Calculated properties

PET-OMAD-S (machine-learned potential) gives TaNbMoP₃ [P6̄, no. 174] a B0 of 196 GPa.
PET-OMat-S (machine-learned potential) gives TmNiP [F-43m] a B0 of 123 GPa.
SevenNet-l3i5 (machine-learned potential) predicts that Zn₄HfSnO₈ [P2/m, no. 10] has a B0 of 149 GPa.
PET-OMat-S (machine-learned potential) gives WVO₄ [I4̄m2, no. 119] a B0 of 166 GPa.
PBEsol gives rock-salt zirconium monoarsenide a B0 of 129 GPa.
PET-OMat-S (machine-learned potential) predicts that Ca2MnCuO6 [P4/mmm] has a B0 of 135 GPa.
PBE gives CoRuAl2 [Fm-3m] a B0 of 191 GPa.
PET-OMat-S (machine-learned potential) gives Nb₂MoSi₆ [Immm, no. 71] a B0 of 175 GPa.
PET-OMAD-S (machine-learned potential) predicts that Sn₃Sb₂Te₆ [C2/m, no. 12] has a B0 of 38 GPa.
LDA gives AuBe [Pm-3m] (remark: doubtful) a B0 of 188 GPa.
r²SCAN gives Nb₂SiC [P4/mmm, no. 123] a B0 of 205 GPa.
MACE-MPA-0 (machine-learned potential) predicts that AlLuTa₂O₈ [P2, no. 3] has a B0 of 182 GPa.
PW91 predicts that Ca₃PbSe [Pm3̄m, no. 221] (under 1 GPa) (remark: doubtful: differences from other cells or methods may come from unequal k-meshes, smearings or other settings) has a B0 of 38 GPa.
Measurements on CoSi (P213) find a bulk modulus of 207 GPa. PBEsol gives cobalt monosilicide (CoSi) [P6₃/mmc, no. 194] a B0 of 199 GPa.
PET-OMat-S (machine-learned potential) predicts that ordered Cd₀.₅Hg₀.₅S [P4̄m2, no. 115] has a B0 of 51 GPa.
GFN1-xTB (tight binding) predicts that Al₄P₂AsSb [Cm, no. 8] has a B0 of 65 GPa.
As measured, WC (hexagonal, P-6m2) has a bulk modulus of 439 GPa. PBE predicts that WC [F-43m] has a B0 of 263 GPa.
Experimentally, LiI (Fm-3m) has a bulk modulus of 19.16 GPa (NaCl structure, 298 K, from single-crystal elastic constants). SCAN gives LiI [Fm-3m] a B0 of 22 GPa.
GFN1-xTB (tight binding) gives ordered Si₀.₅Ge₀.₅ [Imm2, no. 44] a B0 of 71 GPa.
Experiment gives Li (phase not stated) a bulk modulus of 12 GPa (single crystal, 195 K, single-crystal elastic constants). PBEsol predicts that 9R lithium [R3̄m, no. 166] has a B0 of 14 GPa.
PBEsol predicts that Sr₂TiNbO₆ [P4/mmm, no. 123] has a B0 of 186 GPa.
MACE-MPA-0 (machine-learned potential) predicts that Fe₂CoNi [Amm2, no. 38] (remark: doubtful: it relaxed to a cell whose proportions differ from the given one's by over 8%) has a B0 of 150 GPa.
In experiments on InSe (phase not stated), the bulk modulus is 24 GPa. LDA gives beta-indium monoselenide [P6₃/mmc, no. 194] a B0 of 29 GPa.
MACE-MPA-0+D3(BJ) (machine-learned potential) gives PbSrSn₂O₆ [Pmm2, no. 25] a B0 of 128 GPa.
MACE-MPA-0 (machine-learned potential) predicts that magnesium hafnate (MgHfO₃) [R3̄, no. 148] has a B0 of 143 GPa.
PBE gives zinc metatitanate (ZnTiO₃) [Pm3̄m, no. 221] (under 3 GPa) a B0 of 191 GPa.
MACE-MPA-0 (machine-learned potential) gives HgCd₄S₃Se₂ [R3m, no. 160] a B0 of 45 GPa.
SevenNet-l3i5 (machine-learned potential) predicts that FeCo₂Ni [P4/mmm, no. 123] has a B0 of 462 GPa.
Experiment gives YS (Fm-3m) a bulk modulus of 93 GPa (powder, high-pressure energy-dispersive XRD). PET-MAD-S 1.6 (machine-learned potential) gives yttrium monosulfide (YS) [Fm3̄m, no. 225] (lattice parameters set to LaS values) a B0 of 42 GPa.
As measured, CaCuO2 (P4/mmm) has a bulk modulus of 96 GPa. PBE gives infinite-layer CaCuO₂ a B0 of 118 GPa.
PBEsol gives B₂NP [R3m, no. 160] a B0 of 223 GPa.
PBEsol gives HfZrO4 [P21/m] a B0 of 196 GPa.